Simulation summary

Crystal, Space group, Method, Computed band gap [eV], lab value
CuInSiTe4, I-4, DFT-HSE06, 1.61, -
YbRuSi3, I4mm, DFT-r2SCAN, 0.00, -
I8Rb6Sn, R-3, DD-r²SCANH with spin-orbit coupling, 4.72, -
Hg5O14S4, P-1, DFT-HSE06, 1.48, -
B4CP4Si, R3m, DFT-r2SCAN, 1.00, -
ZnGaPS, R3m, DFT-HSE06, 1.53, -
As4Ge2MgZn, P2221, DD-RSH-CAM with spin-orbit coupling, 1.25, -
Ba7Cd2Hf4O21Zn4, Cmmm, DD-RSH-CAM with spin-orbit coupling, 2.47, -
GaSe3W, P3, TASK, 1.72, -
La2Ni2O12PbRu2Sr, R3, DFT-HSE06, 2.03, -
Lu2Pt2O7, Fd-3m, DFT-HSE06, 3.36, -
GeF4 (germanium tetrafluoride), I4/mmm, DFT-HSE06, 6.12, -
trigonal yttrium oxysulfide, -, DFT-HSE06, 4.14, band gap = 4.8 eV
Hf4In3Li3Ni4Sn, R3m, DFT-HSE06, 0.60, -
BeSe2Zn, R3m, DFT-HSE06, 3.33, -
brannerite-type CdV2O6, C2/m, r²SCAN+U, 2.59, -